Crystal & Symmetry & System & Functional & Remark & Result & experiment \\
\hline
ZnSiO3 & R32, #155 & - & DFT-PBEsol & - & formation energy -2.2 eV/atom & ZnSiO3 (phase not stated): formation enthalpy -294.6 kcal/mol (298 K) \\
AgTi & Pm-3m, #221 & - & DFT-PBE & - & mean atomic volume 18 Å³/atom & AgTi (P4/mmm): volume 17.17 Å³/atom (diffraction) \\
Cu4Na2S3 & C2/m, #12 & biaxial ε∥ = -1.2%, (010) plane & SevenNet-0 (machine-learned potential) & - & mean atomic volume 16 Å³/atom & unstrained Cu4Na2S3 (C2/m): volume 16.50 Å³/atom (diffraction) \\
corundum-type Ti2O3 & - & +1.5% uniaxial deformation along [0001] & DFT-PBEsol & - & strain energy per atom 1.625 meV/atom; uniaxial normal stress (compression negative) 3.345 GPa & - \\
SrO2 & I4/mmm, #139 & - & r2SCAN+rVV10 & - & softest optical mode frequency at q = 0 (negative if unstable) 129.3 cm-1 & - \\
RuTiLa2O6 & P4/mmm, #123 & - & DFT-PBEsol & - & calculated energy band gap 0.0 eV & - \\
AlGaIn2N4 & Pm, #6 & - & DFT-PBEsol & - & electron effective mass m* 0.10 m_e & - \\
TaWN2 & P4/mmm & - & DFT-PBEsol & - & mean atomic volume 10 Å³/atom & - \\
CoPtSi4 & P4/mmm, #123 & - & DFT-PBE & - & mean atomic volume 14 Å³/atom & - \\
Al2Cu3Co3 & Fmmm, #69 & - & DFT (r2SCAN) & - & electronic density of states near the Fermi level (within about 0.2 eV) 0.490 states/eV per atom; spin polarization near EF -35.70 %; maximum spin magnetic moment on a single atom 1.343 Bohr magnetons & - \\
cubic MnRb2F6 & - & biaxial ε∥ = +1.6%, (111) plane & optB88-vdW+U & - & net spin moment 0.3 μB per atom & - \\
zinc-blende InP & F-43m & -1.5% biaxial strain in the (001) plane & SevenNet-0 (machine-learned potential) & without LO-TO splitting & highest optical phonon frequency at Γ 277 cm-1 & unstrained InP (zinc blende, F-43m): highest zone-centre phonon 302 cm⁻¹ (confocal micro-Raman) \\
AlGaMnTe4 & - & atomically thin sheet & DFT-PBE & doubtful & vacuum work function 3.9 eV & - \\
Co2Mn2N & P4/mmm, #123 & biaxial ε∥ = -1%, (110) plane & PET-OMat-S (machine-learned potential) & - & strain energy per atom 2.119 meV/atom; mean in-plane normal stress in the tension-positive convention -3.287 GPa & - \\
Ti2SnBa3O9 & P4/mmm, #123 & biaxial ε∥ = -1%, (100) plane & DFT-PBE & - & strain energy per atom 2.601 meV/atom; mean in-plane normal stress in the tension-positive convention -3.155 GPa & - \\
HfS2 & - & atomically thin sheet & DFT-PBEsol & - & hole eff. mass (directional harmonic avg.) 0.238 m_e; average in-plane Young's modulus of the sheet 81.45 N/m & - \\
HfTi2CN2 & Immm, #71 & - & PET-OMat-S (machine-learned potential) & without LO-TO splitting & highest optical phonon frequency at Γ 671 cm-1 & - \\
MoTiTe4 & P-6m2, #187 & shear strain of +2.25% between the [1-100] and [11-20] directions & DFT (LDA) & - & electronic density of states near the Fermi level (within about 0.2 eV) 0.361 states/eV per atom & - \\
IrRh & P4/mmm & -0.75% biaxial strain in the (001) plane & vdW-DF-cx & without LO-TO splitting & highest optical phonon frequency at Γ 224 cm-1 & - \\
NbSe2 & - & atomically thin sheet & SCAN & - & electronic density of states near the Fermi level (within about 0.2 eV) 0.876 states/eV per atom & - \\
SnCu2Ag & Pm, #6 & - & DFT (r2SCAN) & - & lattice parameter along the a axis 4.866 angstrom; unit-cell edge length b 4.402 angstrom; c 5.897 angstrom; ρ_calc 9.298 g/cm^3; mean NN distance 2.676 angstrom; β (conventional cell) 90.49 degrees & - \\
La2YScO6 & Amm2 & - & GW (G₀W₀@PBE) & - & calculated Eg^dir 5.274 eV & - \\
Mg2SiO4 & Fd-3m & -1.6% uniaxial strain along [110] & mBJ & - & electron effective mass m* 0.45 m_e & - \\
cubic GaN & - & +1.5% uniaxial deformation along [111] & DFT (LDA) & - & mean atomic volume 11 Å³/atom & unstrained GaN (P63mc): volume 11.52 Å³/atom (diffraction) \\